First-principles data

Q: What does GGA-PBEsol give for Na3RuF7 in Cm?
A: The ΔE_f is -2.28 eV per atom.

Q: What does SCAN+rVV10 give for In6TeSe2S3 in P3m1 (remark: doubtful: it includes the strain energy of another functional's geometry)?
A: The ΔE_f is -0.60 eV per atom.

Q: What does GGA-PBEsol give for NaGaGeO4 in I-4?
A: The ΔE_f is -1.85 eV per atom.

Q: What does GGA-PBEsol give for CrCd₃ in Pm3̄m (remark: not the ground state)?
A: The ΔE_f is 0.28 eV per atom.

Q: What does r²SCAN give for Y2Hf2Ni3 in R-3m?
A: The ΔE_f is -0.33 eV per atom.

Q: What does GGA-PBEsol give for SbBPAs in R3m?
A: The ΔE_f is -0.01 eV per atom.

Task: estimate the SevenNet-l3i5 (machine-learned potential) result for KInSe₂ in R3̄m.
Answer: ΔE_f -0.87 eV per atom

Q: What does DFT-LDA give for Hg4PbSe4Te in Imm2 (remark: doubtful: it includes the strain energy of another functional's geometry)?
A: The ΔE_f is -0.13 eV per atom.

Q: What does GGA-PBEsol give for ZnCu2Ag in P4/mmm?
A: The ΔE_f is -0.01 eV per atom.

Q: What does r²SCAN give for La₄RhLi₃ in Pmm2?
A: The ΔE_f is -0.10 eV per atom.

Task: estimate the r²SCAN+rVV10 result for Sn₈Bi₂AsP₃ in Pm.
Answer: ΔE_f 0.04 eV per atom

Q: What does HSE give for ZrCdMg₂ in P4/mmm?
A: The ΔE_f is -0.06 eV per atom.

Q: What does PET-OMat-S (machine-learned potential) give for Au2SiSTe2 in I4mm?
A: The ΔE_f is 0.05 eV per atom.

Q: What does HSE give for ZrPtAu₇ in Imm2?
A: The ΔE_f is -0.21 eV per atom.

Q: What does PET-OMat-S (machine-learned potential) give for VZrPt₂S₈ in P3m1 (remark: doubtful: it includes the strain energy of another functional's geometry)?
A: The ΔE_f is -0.74 eV per atom.

Task: estimate the GGA-PBEsol result for RbBaTeF in P4/nmm.
Answer: ΔE_f -2.14 eV per atom

Task: estimate the GGA-PBEsol result for HfPdNiAl in P-3m1.
Answer: ΔE_f -0.74 eV per atom

Task: estimate the r²SCAN+D3(BJ) result for ordered GaTe₀.₆₂₅Se₀.₃₇₅ in Pm (Pm ordering, 53% unlike pairs).
Answer: ΔE_f -0.50 eV per atom

Q: What does DFT-LDA give for C₂₄H₁₅NF₆O₈S₈ in P1̄?
A: The ΔE_f is -0.35 eV per atom.

Task: estimate the LAK result for KBiSe₂ in P4/mbm.
Answer: ΔE_f -0.54 eV per atom

Q: What does SCAN give for AuI in Cmcm (remark: doubtful: it includes the strain energy of another functional's geometry)?
A: The ΔE_f is -0.15 eV per atom.
Measurements on AuI (P42/ncm) find a formation enthalpy of 0 eV/atom (powder, 298.15 K, evaluated thermochemical table).

Task: estimate the HSE result for Hf₂Ni₃CuAl₂ in P3m1 (remark: doubtful: it includes the strain energy of another functional's geometry).
Answer: ΔE_f -0.60 eV per atom

Q: What does SevenNet-l3i5 (machine-learned potential) give for NaUO₄ in R3̄m?
A: The ΔE_f is -2.44 eV per atom.

Q: What does DFT-LDA give for Ge3Sc2Se3Te3 in R3m (remark: doubtful: it includes the strain energy of another functional's geometry)?
A: The ΔE_f is -0.79 eV per atom.

Task: estimate the rVV10 result for NpP in Pm3̄m.
Answer: ΔE_f -0.84 eV per atom

Task: estimate the SOGGA result for SrNiPdSi in P6̄m2.
Answer: ΔE_f -0.58 eV per atom

Q: What does r²SCAN give for CuMoF₆ in P6₃/mmc?
A: The ΔE_f is -2.06 eV per atom.

Task: estimate the optB86b-vdW result for ZrNb₂Ti₃Ge₂Si in Amm2 (remark: doubtful: it includes the strain energy of another functional's geometry).
Answer: ΔE_f -0.69 eV per atom

Q: What does PET-MAD-S 1.6 (machine-learned potential) give for Cs₂SnCl₅Br in I4mm?
A: The ΔE_f is -1.77 eV per atom.

Q: What does SevenNet-l3i5 (machine-learned potential) give for KAgO₂ in Cmcm?
A: The ΔE_f is -0.69 eV per atom.

Task: estimate the BEEF-vdW result for In₅Al₃As₄Sb₄ in R3m.
Answer: ΔE_f -0.18 eV per atom

Q: What does r²SCAN give for Cr₄SiN₃ in P6₃/mmc (remark: not the ground state)?
A: The ΔE_f is -0.54 eV per atom.